According to r²SCAN, cubic Laves phase LuCo2 in Fd-3m (no spin) has a volume of 14 Å^3/atom. Experiment gives LuCo2 (Fd-3m) a volume of 15.06 Å³/atom (diffraction).

According to r²SCAN, RaAg₂GeS₄ in I222 has an elastic shear modulus of 16 GPa and a tensile modulus of 43 GPa.

According to r²SCAN, BAsO₃ in R3c has a ΔE_f of -1.8 eV atom⁻¹.

At the HSEsol level, Cr₄Ti₅GeO₁₈ in P1 (remark: the magnetic order is undecided) shows a largest atomic magnetic moment of 2.39 μB, a saturation magnetization of 0.25 T and an energy of the lowest non-ferromagnetic order relative to the ferromagnetic state of -10 meV per magnetic atom.